When BaSrZr2O6 in Amm2 (-1.5% biaxial strain in the (100) plane) is calculated with GGA-PBEsol, the a is 8.372 Å, the unit cell dimension b is 5.789 Å, the unit-cell parameter c is 5.806 Å, the density ρ is 5.941 g/cm³, the average distance from each atom to its closest neighbor is 2.225 Å and the d_min(O–first shell) is 2.048 Å.
When ordered Hf0.75Ti0.25O2 in Pmm2, No. 25 is calculated with DFT-LDA, the a is 3.483 Å, the unit cell dimension b is 6.980 Å, the unit-cell parameter c is 5.072 Å, the density ρ is 9.579 g/cm³ and the average distance from each atom to its closest neighbor is 1.987 Å.
When Ba2NbS6Ti in P-3m1, No. 164 is calculated with GGA-PBEsol, the a is 6.742 Å, the unit-cell parameter c is 5.686 Å, the density ρ is 4.510 g/cm³ and the average distance from each atom to its closest neighbor is 2.621 Å.
When Si2N2O in Cmc21 (-0.8% biaxial strain in the (001) plane) is calculated with GGA-PBEsol, the a is 8.859 Å, the unit cell dimension b is 5.477 Å, the unit-cell parameter c is 4.877 Å, the density ρ is 2.812 g/cm³, the average distance from each atom to its closest neighbor is 1.668 Å and the d_min(O–first shell) is 1.630 Å. In experiments on Si2N2O (Cmc21), a = 8.871, b = 5.491, c = 4.85 Å (diffraction, on the paper's own axes). In experiments on unstrained Si2N2O (orthorhombic, Cmc21), the density is 2.81 g/cm³ (theoretical density).
We ran PBE+U on As2Cu8GdP3 in Pmmn, No. 59 and found that its a is 3.840 Å, its unit cell dimension b is 10.83 Å and its unit-cell parameter c is 10.25 Å.
When Zn4GeSiO8 in I-4 is calculated with GGA-PBE, the a is 7.169 Å, the unit-cell parameter c is 6.626 Å, the density ρ is 4.780 g/cm³ and the average distance from each atom to its closest neighbor is 1.792 Å.
When ordered Ta0.5Nb0.5Se4 in P422, No. 89 is calculated with GGA-PBE, the a is 5.988 Å, the unit-cell parameter c is 6.471 Å, the density ρ is 6.482 g/cm³, the average distance from each atom to its closest neighbor is 2.598 Å, the d_min(Ta–first shell) is 2.689 Å and the maximum first-shell bond length around tantalum is 2.689 Å.
When BiSb3Se2Te4 in Imm2 is calculated with r2SCAN meta-GGA, the a is 4.243 Å, the unit cell dimension b is 6.393 Å, the unit-cell parameter c is 22.61 Å, the density ρ is 6.728 g/cm³, the average distance from each atom to its closest neighbor is 3.003 Å and the d_min(Se–first shell) is 2.981 Å.
When As2Sc2Se2Zr in Pmmm, No. 47 (+4.5% biaxial strain parallel to (010)) is calculated with GGA-PBEsol, the a is 5.576 Å, the unit cell dimension b is 5.294 Å, the unit-cell parameter c is 5.607 Å, the density ρ is 4.906 g/cm³, the average distance from each atom to its closest neighbor is 2.667 Å and the d_min(Se–first shell) is 2.647 Å.
When KPb2PCl2 in P-6m2 (at 6 GPa) is calculated with GGA-PBEsol, the a is 3.898 Å, the unit-cell parameter c is 11.26 Å, the density ρ is 6.221 g/cm³, the average distance from each atom to its closest neighbor is 2.867 Å, the d_min(Cl–first shell) is 2.920 Å and the maximum first-shell bond length around chlorine is 3.066 Å.
We ran PBE+D3(BJ) on CaH2O2 in P-3m1, No. 164 and found that its a is 3.588 Å, its unit-cell parameter c is 4.757 Å, its density ρ is 2.320 g/cm³ and its average distance from each atom to its closest neighbor is 1.252 Å. Experiment gives CaH2O2 (P-3m1) a = 3.593, c = 4.918 Å (hexagonal, powder, phase in biochar gasified at 600 C, XRD Rietveld refinement) and a density of 2.24 g/cm³ (portlandite).
We ran GGA-PBE on B2 ruthenium monosilicide and found that its a is 2.935 Å, its density ρ is 8.479 g/cm³ and its average distance from each atom to its closest neighbor is 2.542 Å. In the lab, it shows a = 2.9 Å (α, CsCl type) and a density of 8.5 g/cm³ (β, B2).